formula & symmetry & case & functional & result & observed \\
\hline
YHfSn(001) slab & P4/nmm & - & RPA, on RPBE's structures & CO adsorption energy (RPA) -0.54 eV & - \\
SrPd3In2 & P6/mmm & - & r2SCAN+rVV10 & bulk modulus 99 GPa & - \\
Th3P4-type La3Te4 & - & - & r2SCAN & shear modulus G 22 GPa; E 58 GPa & - \\
YCuAs2 & P4/nmm & no spin & r2SCAN & enthalpy of formation -0.93 eV atom⁻¹ & - \\
Sc16PtCu32Ga15 & Im-3m & - & r2SCAN & enthalpy of formation -0.41 eV atom⁻¹ & - \\
HfMoSi & Pnma & neutral missing Hf atom & r2SCAN & change in total cell magnetization due to one vacancy 0.00 μB & - \\
Co3CdN & Pm-3m & - & r2SCAN & magnetization M 0.75 Bohr magnetons per atom & - \\
Cu2GeO3(010) slab & Cc & - & the study of adsorption in HSE06 (starting from r2SCAN's structures) & OH adsorption energy (HSE06) 0.83 eV & - \\
beta-germanium disulfide & P21/c & Al dopant on a Ge site & the study of a defect (r2SCAN+rVV10, along one configuration coordinate) & full width at half-maximum (FWHM) of the defect-related PL band at 300 K 0.36 eV; HR factor of the defect 9.8 & - \\
ordered Hf0.5Zr1.5C & P-3m1 & - & r2SCAN & shear modulus G 53 GPa; E 139 GPa & - \\
inverse trirutile V2WO6 & - & - & HSE06 & average volume per atom 10.6 Å^3/atom & volume = 10.55 Å³/atom (diffraction) \\
HgAs2 & P-3m1 & non-spin-polarized & r2SCAN+rVV10 & enthalpy of formation 0.04 eV atom⁻¹ & - \\
GST-415 & Immm & - & r2SCAN+rVV10 & enthalpy of formation 0.01 eV atom⁻¹ & - \\
Sc6Rh7Al16 & Fm-3m & (110) surface & r2SCAN+rVV10 & surface energy per unit area 1.87 J m⁻² & - \\
TaNi9Ge2 & P4/mmm & - & r2SCAN & ρ 10.42 g/cm3; energy relative to competing phases 2 meV per atom; cohesive energy (E_coh) 5.05 eV atom⁻¹; DOS(E_F) 0.31 per eV per atom & - \\
SrTb2Se4 & Pnma & - & HSE06 & ρ 6.10 g/cm3; energy relative to competing phases -18 meV per atom & density = 6.14 g/cm³ (CaFe2O4 type, X-ray density) \\